In₆P₅As (space group C222, no. 21) by HSE06@PBE -> theoretical E_g (direct) 0.863 eV
CuO (space group P4₂/mmc, no. 131), at 4 GPa by CHGNet 0.3.0 (machine-learned potential) -> average volume per atom 10.8 Å³/atom [expt.: CuO (C2/c) at ambient pressure: volume 10.13 Å³/atom (diffraction)]
Ru₂FeNiSi₈ (space group R3m, no. 160) by r2SCAN meta-GGA -> D(E) averaged from about 0.4 eV below to about 0.4 eV above E_F 0.409 states/eV per atom
AgTaO₃ (space group R3̄c, no. 167), +1.5% uniaxial strain along [1-100] by HSE06@PBE -> theoretical E_g (direct) 3.861 eV
In₂GaAlO₆ (space group R3, no. 146) by SevenNet-l3i5 (machine-learned potential) -> shear modulus (VRH average) 76.97 GPa, polycrystalline Young's modulus (Hill) 202.3 GPa, second-order elastic constant C11 317.0 GPa, second-order elastic constant C12 159.2 GPa, second-order elastic constant C13 110.8 GPa, second-order elastic constant C33 260.5 GPa
PtPdSe₃S (space group P2₁, no. 4), -1.5% uniaxial strain along [010] by r2SCAN+rVV10 -> theoretical E_g (direct) 0.929 eV
GeSi3 (space group P3m1) by HSE06 hybrid DFT -> theoretical bandgap 0.92 eV
RuBiFe₂O₆ (space group R3, no. 146) by DFT (PBEsol) (remark: not the ground state) -> ρ_calc 7.770 g cm⁻³, mean distance to the closest neighbouring atom 1.985 angstrom, unit-cell parameter a 5.260 angstrom, c 13.85 angstrom, average nearest-neighbor distance at the 6-coordinate Ru site 2.023 angstrom
Li₂TaSbO₆ (space group R3̄, no. 148) by DFT (PBE) -> electron effective mass m* 0.63 m0
Au₄OS (space group P4̄3m, no. 215) by DFT (PBEsol) -> min. optical phonon freq. at Γ (imag. as negative) 33.98 cm^-1
Nb₂O₅ (space group I4/mmm, no. 139), at 1.5 GPa by DFT (PBE) -> theoretical bandgap 1.06 eV [expt.: Nb2O5 (phase not stated) at ambient pressure: band gap 3.49 eV]
Au₄InAs (space group F4̄3m, no. 216) by MACE-MPA-0 (machine-learned potential) -> formation energy per atom 0.11 eV atom⁻¹
fluorite-type NiSi₂, -2.25% uniaxial strain along [110], other dimensions held by DFT (PBE) (remark: without LO-TO splitting) -> top zone-centre optical mode 338 cm^-1
MnFe₃Ni₁₂ (space group P4/mmm, no. 123), -0.8% biaxial strain in the (001) plane by SevenNet-0 (machine-learned potential) -> strain energy per atom 0.753 meV atom⁻¹, average in-plane normal stress (+ tensile, − compressive) -1.331 GPa
TaNbN2 (space group C2), -3.6% uniaxial strain along [100] by DFT (PBE) -> average volume per atom 10.7 Å³/atom
Zn₃SSe₂ (space group I4̄m2, no. 119), -1% uniaxial strain along [001] by MACE-MPA-0 (machine-learned potential) -> average volume per atom 22.5 Å³/atom
SnGe₃Si₂N₈ (space group Pm, no. 6), +2.4% uniaxial strain along [100] by DFT (PBEsol) (remark: doubtful) -> harmonic mean of the directional hole effective masses 1.662 m0
ScBN₂ (space group P3m1, no. 156) by DFT (PBEsol) -> min. optical phonon freq. at Γ (imag. as negative) -118.9 cm^-1, one-third of the trace of the high-frequency dielectric tensor 6.976, orientationally averaged refractive index in the long-wavelength limit 2.641, Δn (n_e − n_o) -0.131
Ru₅Rh (space group P6̄m2, no. 187) by DFT (PBEsol) -> average volume per atom 13.3 Å³/atom
Ca5Mg4Co2 (space group Pbam) by DFT (PBE) -> unit-cell parameter a 8.420 angstrom, lattice parameter b 18.30 angstrom, c 3.793 angstrom
Ta₃Nb₃C₄ (space group P3m1, no. 156) by DFT (PBE) -> D(E) averaged from about 0.4 eV below to about 0.4 eV above E_F 0.347 states/eV per atom
Hf₄ZrCN₄ (space group Imm2, no. 44) by DFT (PBEsol) -> average volume per atom 11.6 Å³/atom
CoRu₃Si₈ (space group Pm3̄m, no. 221) by SevenNet-l3i5 (machine-learned potential) -> min. optical phonon freq. at Γ (imag. as negative) 46.85 cm^-1
Sc₂GaN₃ (space group I4/mmm, no. 139) by r2SCAN meta-GGA -> electron effective mass m* 0.30 m0
CdBr₂, two-dimensional crystal by DFT (PBE) -> average in-plane Young's modulus of the sheet 22.33 N/m
Sr2NiWO6 (space group I4/m), at 10 GPa by DFT (PBE) -> max. atomic spin moment m_s 1.574 μB [expt.: Sr2NiWO6 (I4/m): ordered moment 1.9 μB (for Ni, give or take 0.2, at 1.5 K, by neutron diffraction, on a powder)]
Mo₄SSe₇ (space group Pm, no. 6), +1.2% uniaxial strain along [100] by PET-MAD-S 1.6+D3(BJ) (machine-learned potential) -> average volume per atom 20.6 Å³/atom
TaMn₂ Laves phase, -3% biaxial strain in the (10-10) plane by DFT (PBEsol) (remark: doubtful) -> total magnetic moment per atom 0.00 μ_B/atom
VMoN₂ (space group P4/mmm, no. 123), at 9 GPa by DFT (PBE) (remark: doubtful) -> total magnetic moment per atom 0.07 μ_B/atom
LaCr₂B₆ (space group Immm, no. 71), on the lattice of ThCr2B6 by DFT (PBEsol) -> D(E) averaged from about 0.2 eV below to about 0.2 eV above E_F 0.437 states/eV per atom
MnP-type FeAs, +3% biaxial strain in the (001) plane by SCAN -> max. atomic spin moment m_s 1.802 μB [expt.: unstrained FeAs (MnP type, Pnma): ordered moment 0.5 μB (for Fe, double-helical magnetic order)]
GeSi11 (space group Pmm2) by DFT (PBEsol) -> formation energy per atom 0.01 eV atom⁻¹